First-principles data

In experiments on PuZn2 (Fd-3m), the volume is 19.47 Å³/atom (diffraction).
Task: estimate the SevenNet-l3i5 (machine-learned potential) result for PuZn₂ [P6/mmm] (remark: doubtful: it relaxed to a cell whose proportions differ from the given one's by over 8%).
Answer: volume per atom 19.2 Å^3/atom

Task: estimate the PBEsol result for SrRh₂S₆ [P3̄1m].
Answer: volume per atom 19.3 Å^3/atom